Compound  Space group  experimental value  Functional  Remark  Calculated energy gap [eV]
Ti5NbC6  C2/m  -  r²SCAN  -  0.00
Zn4Be12PoSe15  R3m  -  r²SCANh  -  3.15
Ni2Sn4Te  R-3m  -  r²SCAN  -  0.00
V3Ni10Ga  C2/m  -  HSE06  -  0.00
EuBi11O11(SO3)6F  P1  -  HSE06  -  0.59
MnIrSe  F-43m  -  r²SCAN  -  0.00
Zn2P2S6 (zinc phosphorus trisulfide)  P-1  Zn2P2S6 (C2/m): band gap 3.4 eV  HSE06  -  4.05
K2CuAlAs2  Ibam  -  HSE06  -  1.48
PbCeTh2O8  P4/mmm  -  HSE06  -  0.49
GaAl2Te3  C2/m  -  HSE06  -  1.99
Lu2UTiO8  I-4  -  HSE06  -  3.80
SrCa(SO4)2  Amm2  -  r²SCAN+rVV10  -  6.66
Cs6Ga12Ge13Si4Sb5  F-43m  -  r²SCAN+rVV10  -  0.00
DyAgS2  R-3m  -  HSE06  4f levels left out  3.14
Sc5Te4Se4  P2/c  -  r²SCAN+rVV10  -  0.00
BaCaSiO4  P3  -  r²SCAN  -  5.44
Ga3Al5O12  R3  -  HSE06  -  6.32
Mg3TeO6 (magnesium orthotellurate)  Ia-3  -  HSE06  -  4.14
8H-SiC  P63mc  band gap 2.86 eV (8H, indirect, exciton gap)  an optimally tuned hybrid  -  2.99
Pb8La4V5S22  P-1  -  r²SCAN+rVV10  -  0.48
Cs2LiLuCl6  Fm-3m  -  DD-RSH-CAM with spin-orbit coupling  -  8.71
Ca2Si3O8  P21/c  -  HSE06  -  5.99
Ni9Pd2B10  C2/m  -  PBEsol  -  0.00
LuPaO4  P4/mmm  -  HSE06  -  3.95